Calculated properties

Calculations on HfPtS4 (P2/m) ((100) biaxial strain, ε_∥ = +1.5%, ε_⊥ = 0) with PBE+D3(BJ) yield a computed minimum direct band gap of 0.945 eV.

Calculations on ordered Al0.25In0.75N (P-43m) with LAK yield a volume per atom of 14.6 Å3/atom.

With DFT-PBE, we obtain for SnWO5 (I4mm) an electron effective mass of 1.00 m₀.

With DFT-PBEsol, we obtain for TiSi (Pm-3m) an E_f of -0.35 eV atom⁻¹. As measured, TiSi (Pnma) has a formation enthalpy of -159 kJ/mol.

With DFT-PBE, we obtain for A-type yttrium(III) oxide (P-3m1) a volume per atom of 13.7 Å3/atom. Experiment gives Y2O3 (Ia-3) a volume of 14.87 Å³/atom (diffraction).

With PBEsol+D3, we obtain for wurtzite cadmium(II) telluride (P6_3mc) a volume per atom of 32.8 Å3/atom. As measured, CdTe (F-43m) has a volume of 34.01 Å³/atom (diffraction).

Calculations on PbGeTi2O6 (I4mm) (biaxially strained by -1% in the (001) plane) with DFT-PBE yield a computed E_gap of 1.75 eV.

Calculations on InScAl2N4 (P3m1) (+1% biaxial strain in the (10-10) plane) with DFT-HSE06 (remark: doubtful: it includes the strain energy of another functional's geometry) yield a total energy per atom referenced to zero strain of 6.935 meV per atom.

With rev-vdW-DF2, we obtain for CuSnO2 (Pmm2) a magnetic moment of 0.07 μB per atom.

With SCAN, we obtain for YGa3 (Pm-3m) a N(E) within ~0.2 eV of E_F of 0.392 states/eV per atom.

With DFT-PBEsol, we obtain for a nanosheet of MoReS4 (+0.8% in-plane biaxial strain) a N(E) within ~0.2 eV of E_F of 0.586 states/eV per atom.

Calculations on LaLi2 (P6/mmm) with DFT-PBE yield a θ_D^el of 211.2 K.

With DFT-PBEsol, we obtain for ordered Sc0.5In0.5N (R-3m) (remark: without LO-TO splitting) a highest Γ-point phonon frequency of 609 1/cm.

Calculations on ordered MoS1.5Se0.5 (P3m1) with rev-vdW-DF2 yield an E_f of -0.94 eV atom⁻¹.

With DFT-PBEsol, we obtain for a nanosheet of ZrSnSe4 an electron work function of 5.84 eV.

Calculations on ordered InP0.5As0.5 (P-4m2) with DFT-HSE06 yield a computed E_gap of 0.91 eV.

Calculations on TiAl3N4 (P-43m) with DFT-PBEsol (remark: doubtful) yield a near-E_F spin polarization of 26.47 %.

With DFT-PBEsol, we obtain for ZrSiC2 (P4/mmm) a volume per atom of 11.1 Å3/atom.

With SevenNet-l3i5 (machine-learned potential), we obtain for FePtPd6 (P4/mmm) a G_H of 57.12 GPa, an E_VRH of 151.0 GPa, an elastic tensor component C11 of 186.6 GPa, an elastic tensor component C12 of 130.1 GPa, an elastic tensor component C13 of 116.4 GPa and an elastic tensor component C33 of 173.2 GPa.

Calculations on Be2EuSm4Zn3 (P4/mmm) with PBE+U yield an E_f of -0.07 eV atom⁻¹.

Calculations on MoSSe (P-6m2) with DFT-PBE yield an electron effective mass of 0.64 m₀.

Calculations on ordered W0.75Mo0.25HfSi2 (Pm) with MACE-MPA-0 (machine-learned potential) (remark: doubtful: it relaxed to a cell whose proportions differ from the given one's by over 8%) yield a volume per atom of 15.6 Å3/atom.

With DFT (LDA), we obtain for PbSc2ZrO6 (R32) (remark: doubtful: it includes the strain energy of another functional's geometry) an E_f of -3.33 eV atom⁻¹.

With DFT-PBE, we obtain for BaSr2Ti3O9 (P-3m1) (biaxially strained by +1% in the (0001) plane) a hole effective mass (harmonic mean over directions) of 1.200 m₀, a total energy per atom referenced to zero strain of 2.524 meV per atom and an average in-plane stress (σ_xx + σ_yy)/2 (tensile > 0) of 3.451 GPa.